formula  space group  lab value  method  remark  E_form [eV/atom]
Ti8Ru3Cu5  #99  -  SevenNet-0 (machine-learned potential)  -  -0.28
Sr2Pt3LiBi4  #115  -  vdW-DF-C09  doubtful: it includes the strain energy of another functional's geometry  -0.55
InGa2Al2P5  #20  -  SevenNet-l3i5 (machine-learned potential)  -  -0.47
Zr5NbC2As2  #38  -  PET-OMat-S (machine-learned potential)  -  -0.96
MnPtCo2  #123  -  PBEsol  -  -0.07
V7Ru  #139  -  MACE-MPA-0 (machine-learned potential)  -  -0.18
Hf2S3Te  C2/m  -  r2SCAN+rVV10  doubtful: it includes the strain energy of another functional's geometry  -1.65
Ga2Al2AsSb3  #42  -  BLYP  -  -0.38
Ba2SrTa2O8  R-3m  -  r²SCAN  -  -3.24
Eu2Au4GaGe3  P-4m2  -  PBEsol  -  -0.60
ZnCdHg4S2Se4  #8  -  PBEsol+D3(BJ)  doubtful: it includes the strain energy of another functional's geometry  -0.32
Ag3AuSe2  #155  Ag3AuSe2 (I4132): formation enthalpy -77.17 kJ/mol (powder, 298.15 K, EMF of solid-state galvanic cells)  HSE06  doubtful: it includes the strain energy of another functional's geometry  -0.15
AgCu3In  #2  -  MS-PBEl  doubtful: it includes the strain energy of another functional's geometry  0.04
Hf2Co2Zn  Immm  -  vdW-DF-cx  -  -0.40
Bi6Se4S2Te3  Cm  -  PET-MAD-S 1.6+D3(BJ) (machine-learned potential)  -  -0.37
MoRu3NiSi7  #25  -  optPBE-vdW  -  -0.17
AgAuCu3In  P3m1  -  HSE06  -  -0.06
V6SnSi  Pm-3  -  PBEsol  -  -0.29
MgLi2SiTe4  #121  -  PET-MAD-S 1.6 (machine-learned potential)  -  -0.76
CrV2Te4  C2/m  -  MACE-MPA-0 (machine-learned potential)  -  -0.29
BaIrAlO6  #162  -  PBEsol  -  -1.65
CrFe3S4  #215  -  optB88-vdW  doubtful: it includes the strain energy of another functional's geometry  -0.55
In3GaTe2S2  #22  -  rSCAN  doubtful: it includes the strain energy of another functional's geometry  -0.38
HfNbSeTe3  #6  -  r²SCAN  doubtful: it includes the strain energy of another functional's geometry  -0.84